First-principles data

trigonal Sr<sub>4</sub>Ta<sub>2</sub>O<sub>9</sub> (space group P321, no. 150) by HSE06 -> V/N 15.0 A^3/atom
tetragonal CaAu<sub>2</sub>O<sub>4</sub> (space group I4<sub>1</sub>/a, no. 88) by GGA-PBE -> V/N 13.5 A^3/atom; vs expt.: volume = 12.86 Å³/atom (diffraction)